According to GGA-PBE, Sr<sub>2</sub>OI<sub>2</sub> [Ibam] (-0.5% biaxial strain in the (100) plane) has a longest Sr bond length in the first coordination shell of 2.394 angstrom and a strain along the (100) plane normal of 0.950 %. At the GGA-PBE level, BaCoSO [Cmcm] (+1% biaxial strain in the (100) plane) shows a DOS within ~0.2 eV of E<sub>F</sub> of 0.514 states/eV per atom, a spin polarisation in the vicinity of the Fermi level of -94.62 %, a maximum local spin moment of 2.216 μ_B, an energy difference ΔE with respect to the unstrained lattice of 1.449 meV atom⁻¹ and an average in-plane normal stress (+ tensile, − compressive) of 1.251 GPa. Measurements on unstrained BaCoSO (orthorhombic, BaZnSO type, Cmcm) find an ordered moment of 3.017 μB (single crystal, for Co, 100 K, neutron Laue diffraction refinement). At the r2SCAN+D3(BJ) level, AuScF<sub>4</sub> [Cmmm] shows a computed electronic band gap of 1.2 eV. At the WC level, AlAg [Pm-3m] shows a DOS within ~0.2 eV of E<sub>F</sub> of 0.452 states/eV per atom and an average electron speed at the Fermi level of 8.581 10⁵ m/s.